Simulation summary

HSE06+D3 predicts that carbon bisulfide [Pbcn, #60] has a theoretical energy gap of 4.07 eV.

hybrid DFT (HSE06) gives BaCo2Si [P6_3/mmc, #194] (-2.4% biaxial strain in the (0001) plane) a theoretical energy gap of 0.00 eV.

Experiment gives unstrained NbGe2 (phase not stated) a band gap of 0 eV (metallic, no gap). HISS gives NbGe2 [I4/mmm] (+1.5% biaxial strain in the (001) plane, other dimensions held) a theoretical energy gap of 0.00 eV.

Experimentally, unstrained InTe (I4/mcm) has a band gap of 0.22 eV (polycrystal, optical absorption). hybrid DFT (HSE06) gives tetragonal indium(II) telluride (+0.8% uniaxial strain along [001]) a theoretical energy gap of 0.36 eV.